First-principles data

Compound & Space group & System & experimental value & Functional & Result \\
\hline
CdI2-type zirconium diselenide & - & structure from r2SCAN with the rVV10 vdW correction & band gap 1.2 eV (1T) & r2SCAN with its own U and V & theoretical VBM–CBM gap 1.33 eV \\
rock-salt SrTe & Fm-3m & - & - & DFT-r2SCAN & formation energy from the elements -2.04 eV atom⁻¹ \\